Calculated properties

Task: estimate the WC result for CsRbHfF4Br2 (space group P2/m, #10) (superlattice with 2/2 periodicity) (remark: doubtful).
Answer: electron band mass 3.69 m0

Q: What does LAK give for CdTi2C (space group R-3m)?
A: The spectral reflectance at 589 nm is 48.73 %, the refractive index at a wavelength of 589 nm is 2.985, the k at 589 nm is 2.722, the refractive index at a wavelength of 193 nm is 1.273 and the k at 193 nm is 2.297.

Task: estimate the r2SCAN result for Hf3Ti3Te4Se2 (space group R32, #155) (superlattice with 2/2 periodicity).
Answer: average volume per atom 21.0 Å³/atom

Q: What does MS2 give for CuPt-type PtAg?
A: The average volume per atom is 15.6 Å³/atom.

Task: estimate the rVV10 result for ZnCdC2N4 (space group P-3m1, #164) (superlattice with 3/3 periodicity).
Answer: Hill shear modulus 22.37 GPa, VRH-averaged elastic modulus E 62.44 GPa, ν_VRH 0.396, longitudinal sound velocity v_l (polycrystalline) 5.454 km/s, S-wave velocity of the polycrystalline material 2.268 km/s and Debye temperature derived from elastic moduli 330.9 K

Task: estimate the revTPSS result for RuBC (space group Pmm2, #25) (superlattice with 1/1 periodicity) (remark: doubtful: it includes the strain energy of another functional's geometry).
Answer: ΔE_f 0.34 eV per atom

Q: What does LDA give for MgZnC (space group P4/nmm) (1 + 1 superlattice)?
A: The photon energy at which the absorption coefficient reaches 10 μm⁻¹ is 2.525 eV, the spectral reflectance at 589 nm is 31.71 %, the refractive index at a wavelength of 589 nm is 3.555, the k at 589 nm is 0.269, the refractive index at a wavelength of 193 nm is 2.232 and the k at 193 nm is 2.717.

Q: What does PBEsol give for FeRuAlP (space group Pmm2, #25) (superlattice with 1/1 periodicity)?
A: The density of electronic states g(E) within roughly 0.4 eV on either side of the Fermi level is 0.696 states/eV per atom, the degree of spin polarisation around E_F is -18.76 % and the maximum spin magnetic moment on a single atom is 1.267 μB.

Task: estimate the PBEsol result for TaMoC2 (space group P-6m2, #187) (superlattice with 2/2 periodicity).
Answer: density of electronic states g(E) within roughly 0.4 eV on either side of the Fermi level 0.477 states/eV per atom

Q: What does vdW-DF-cx give for Zr4C (space group Pm-3m, #221) (remark: doubtful: it includes the strain energy of another functional's geometry)?
A: The ΔE_f is -0.29 eV per atom.

Q: What does PET-OMat-S (machine-learned potential) give for NbAlCo4 (space group Pmma, #51) (superlattice with 2/2 periodicity)?
A: The average volume per atom is 12.3 Å³/atom.

In the lab, NbMoN (P4/nmm) shows a = 3.095, c = 7.799 Å.
Task: estimate the r2SCAN result for NbMoN (space group P4/nmm, #129).
Answer: ρ 9.030 g cm⁻³, mean distance to the closest neighbouring atom 2.172 Å, lattice parameter a 3.090 Å, cell parameter along the c axis 7.814 Å and mean nearest-neighbour (NN) separation for molybdenum 2.156 Å

Q: What does PBEsol give for AlGaN2 (space group P3m1, #156) (superlattice with 3/3 periodicity)?
A: The incompressibility is 195 GPa.

Q: What does r2SCAN give for W3Pb (space group Pm-3n, #223)?
A: The density of electronic states g(E) within roughly 0.4 eV on either side of the Fermi level is 0.557 states/eV per atom.

Task: estimate the vdW-DF-cx result for Sr2Pt4SnGeSi2 (space group P-4m2, #115) (superlattice with 1/1 periodicity) (remark: doubtful: the cells may differ in a second way, such as a distortion that only some of them made, so their differences needn't come from the stated change).
Answer: density of electronic states g(E) within roughly 0.4 eV on either side of the Fermi level 0.464 states/eV per atom

Task: estimate the r2SCAN result for Cu3In (space group I4/mmm).
Answer: ρ 9.177 g cm⁻³, mean distance to the closest neighbouring atom 2.680 Å, lattice parameter a 3.850 Å, cell parameter along the c axis 7.457 Å and average distance from In to its 12 nearest neighbors 2.694 Å

Task: estimate the HSE06 result for LaRuGe (space group P4/nmm).
Answer: incompressibility 72 GPa

Q: What does MS-B86bl give for HfRuSi (space group P-6m2)?
A: The ΔE_f is -0.68 eV per atom.

Task: estimate the r2SCAN result for Sc4Hf2TlIn (space group P4/mmm) (2 + 2 superlattice).
Answer: density of electronic states g(E) within roughly 0.4 eV on either side of the Fermi level 0.947 states/eV per atom

Q: What does HSE06 give for Mg2SeS (space group Pmc21, #26) (superlattice with 1/1 periodicity)?
A: The average distance from S to its 4 nearest neighbors is 2.459 Å.

Experimentally, Ti (Im-3m) has a volume of 17.68 Å³/atom (298 K, diffraction).
Q: What does PET-MAD-S 1.6 (machine-learned potential) give for titanium (Ti) (space group Im-3m, #229)?
A: The average volume per atom is 17.3 Å³/atom.

Measurements on ZrGeO4 (I41/a) find a volume of 10.41 Å³/atom (diffraction).
Task: estimate the LDA result for zirconium orthogermanate (ZrGeO4) (space group I41/a, #88).
Answer: average volume per atom 10.2 Å³/atom

Q: What does LDA+U give for Sr2MnZnO2Se2 (space group P3m1, #156)?
A: The maximum spin magnetic moment on a single atom is 4.668 μB.

Q: What does r2SCAN give for GeScBiS2Te2 (space group Imm2) (1 + 1 superlattice)?
A: The average distance from Bi to its 6 nearest neighbors is 2.968 Å.